DFT results

| formula | space group | case | measured | method | remark | result |
|---|---|---|---|---|---|---|
| magnesium molybdate | C2/c, monoclinic | - | MgMoO4 (C2/m): volume 13.23 Å³/atom (293 K, diffraction) | HSE06 hybrid DFT | - | average volume per atom 12 Å^3/atom |
| LuInC3N6 | R3c, rhombohedral | - | - | PET-MAD-S 1.6 (machine-learned potential) | - | G_Hill 27.28 GPa; Hill Young's modulus EH 72.81 GPa; ω_max(Γ) of the simulation cell 2135 cm-1; alloy formation enthalpy from the R-3c parent compounds Lu2C3N6 and In2C3N6 4.526 meV per atom; ν (Hill average) 0.335; longitudinal sound velocity vl (polycrystalline) 5.104 km s⁻¹ |
| Li2MgHgF6 | R3, rhombohedral | uniaxial strain ε = +2% along [0001] | - | DFT (PBEsol) | - | static dielectric constant 10 |
| In2GaAl3N6 | P3m1, trigonal | - | - | DFT (PBEsol) | - | hole effective mass (harmonic mean over directions) 0.629 m_e; G_Hill 83.64 GPa; Hill Young's modulus EH 215.7 GPa; single-crystal elastic constant C11 286.8 GPa; single-crystal elastic constant C12 113.5 GPa |
| Hf2Zr2C | P-3m1, trigonal | - | - | HSE06 hybrid DFT | - | lowest Γ-point phonon frequency excluding acoustic modes (imaginary reported as negative) 58.38 cm-1 |
| TiNi2Pb | Fm-3m, cubic | - | - | optB88-vdW | - | lowest Γ-point phonon frequency excluding acoustic modes (imaginary reported as negative) 105.7 cm-1 |
| PtRhSi | F-43m, cubic | - | - | HSE06 hybrid DFT | - | lowest Γ-point phonon frequency excluding acoustic modes (imaginary reported as negative) 221.7 cm-1 |
| foordite (tin niobate) | - | - | - | MS-PBEl | - | computed minimum direct band gap 1.963 eV |
| GaAl2P2As | I-4m2, tetragonal | (001)-plane biaxial strain: +3% | - | HSE06 hybrid DFT | - | computed band gap Eg 1.9 eV |
| Y6InBiO2 | Fm-3m | -0.5% uniaxial strain along [110] | - | HSE06 hybrid DFT | without LO-TO splitting | highest phonon wavenumber at q = 0 (without LO–TO splitting) 364 cm-1 |
| CsAuZnTe2 | Cmme, orthorhombic | - | - | vdW-DF3-opt2 | - | E_f -0.6 eV per atom |
| In3ScO6 | R-3, rhombohedral | - | - | DFT (PBEsol) | - | lowest Γ-point phonon frequency excluding acoustic modes (imaginary reported as negative) 88.91 cm-1; one-third of the trace of the high-frequency dielectric tensor 4.822; long-wavelength index of refraction (isotropic average) 2.196; ne − no -0.038 |